When Ag2ScInTe4 [I-4] is calculated with r2SCANh, the calculated energy gap is 1.9 eV.
We ran r2SCANh on BaCu3O4 [P2/m] and found that its calculated energy gap is 2.1 eV.
When B2O3 [Cmc21, No. 36] is calculated with HSE, the calculated energy gap is 9.9 eV. In the lab, B2O3 (amorphous) shows an optical gap of 7.2 eV (UV absorption edge).
We ran HSE on Ca2Os2O7 [Fd-3m, No. 227] and found that its calculated energy gap is 1.7 eV. Measurements on Ca2Os2O7 (Imma) find an optical gap of 0.24 eV (roughly, a direct gap, at 20 K, by linear extrapolation of optical conductivity, on a polycrystal).
We ran HSE on LiHfPtAl [P63mc, No. 186] and found that its calculated energy gap is 0.0 eV.
We ran r²SCAN on Ga5HfO3 [P21/c, No. 14] (spin polarisation off) and found that its calculated energy gap is 0.0 eV.
We ran r²SCAN on Ca2PdZrO6 [P21/m] and found that its calculated energy gap is 1.0 eV.
We ran HSE on Ba3SrAl2Os2O12 [Pn-3m, No. 224] and found that its calculated energy gap is 1.8 eV.
When Lu6MgSnO12 [Pa-3, No. 205] (spin polarisation off) is calculated with HSE, the calculated energy gap is 4.1 eV.
When Mg2MoO5 [P-1, No. 2] is calculated with r²SCAN, the calculated energy gap is 2.9 eV.
We ran HSE on MgAl2TeSe3 [P1, No. 1] and found that its calculated energy gap is 3.2 eV.
We ran HSE on SiB2O5 [Pbam] and found that its calculated energy gap is 8.4 eV.